First-principles data

At the r²SCAN level, MgTaPt₂ in No. 25 shows an electron-phonon coupling constant λ of 0.765 and an electron mean free path at 300 K of 5.151 nm.
According to r²SCAN, ScRhPtAu in No. 47 has an electron-phonon coupling constant λ of 0.319 and an electron mean free path at 300 K of 6.650 nm.
At the r²SCAN level, ZrAl in No. 62 shows an electron-phonon coupling constant λ of 0.409 and an electron mean free path at 300 K of 5.264 nm.
In the lab, LiIrGa2 (Fm-3m) shows an electron–phonon coupling constant of 0.57 (polycrystal, by McMillan's formula, inverted McMillan formula from Tc and the Debye temperature). According to r²SCAN, LiIrGa2 in Fm-3m has an electron-phonon coupling constant λ of 0.893 and an electron mean free path at 300 K of 5.160 nm.
According to PBEsol, Sc₃ZrN₄ in No. 65 (same cell size and shape as Sc₃TiN₄) has an electron-phonon coupling constant λ of 0.252 and an electron mean free path at 300 K of 20.74 nm.
According to PBEsol, Si₄C₃Ge in No. 215 (remark: doubtful) has an electron-phonon coupling constant λ of 0.215 and an electron mean free path at 300 K of 14.35 nm.
According to PBEsol, MoAl₅ in No. 189 (remark: doubtful: two programs disagree under PBEsol) has an electron-phonon coupling constant λ of 0.490.
At the r²SCAN level, W2Ru5Al in Amm2 shows an electron-phonon coupling constant λ of 0.579 and an electron mean free path at 300 K of 2.887 nm.
At the r²SCAN level, HfPtCuIn in F-43m shows an electron-phonon coupling constant λ of 0.496 and an electron mean free path at 300 K of 4.436 nm.
According to PBEsol, Ag₂Al in No. 15 has an electron-phonon coupling constant λ of 0.330 and an electron mean free path at 300 K of 15.57 nm.
At the r²SCAN level, PtRuCuAl3 in Pmm2 shows an electron-phonon coupling constant λ of 0.339 and an electron mean free path at 300 K of 6.782 nm.
According to r²SCAN, NbV₂MoB₄ in No. 38 has an electron-phonon coupling constant λ of 0.325 and an electron mean free path at 300 K of 8.572 nm.
According to r²SCAN, LaAl₃ in No. 59 has an electron-phonon coupling constant λ of 0.366 and an electron mean free path at 300 K of 8.883 nm.
According to r²SCAN, TaW₂Ge₆ in No. 21 has an electron-phonon coupling constant λ of 0.486 and an electron mean free path at 300 K of 4.221 nm.
At the r²SCAN level, RhSn₂ in No. 225 shows an electron-phonon coupling constant λ of 0.469 and an electron mean free path at 300 K of 9.340 nm.
According to r²SCAN, BaPtInSn2 in Imm2 has an electron-phonon coupling constant λ of 0.501 and an electron mean free path at 300 K of 7.153 nm.
At the r²SCAN level, MgYPdAg in No. 216 shows an electron-phonon coupling constant λ of 0.801 and an electron mean free path at 300 K of 4.396 nm.
According to r²SCAN, SrCuZn₂Sn in No. 44 (same cell size and shape as SrAuZn₂Sn) has an electron-phonon coupling constant λ of 0.673 and an electron mean free path at 300 K of 5.229 nm.
At the PBEsol level, Hf₂CN in No. 59 shows an electron-phonon coupling constant λ of 0.348 and an electron mean free path at 300 K of 12.26 nm.
At the r²SCAN level, CaPt₄Ag in No. 216 shows an electron-phonon coupling constant λ of 0.417 and an electron mean free path at 300 K of 6.008 nm.
Measurements on Ta (Im-3m) find an electron–phonon coupling constant of 0.65. According to r²SCAN, bcc Ta has an electron-phonon coupling constant λ of 1.016 and an electron mean free path at 300 K of 3.371 nm.
At the r²SCAN level, MgZr₃N in No. 47 shows an electron-phonon coupling constant λ of 0.344 and an electron mean free path at 300 K of 5.522 nm.
According to r²SCAN, VNbW₂C₂ in No. 6 has an electron-phonon coupling constant λ of 0.365 and an electron mean free path at 300 K of 7.822 nm.
According to PBEsol, AgCu₃ in No. 65 has an electron-phonon coupling constant λ of 0.148 and an electron mean free path at 300 K of 33.98 nm.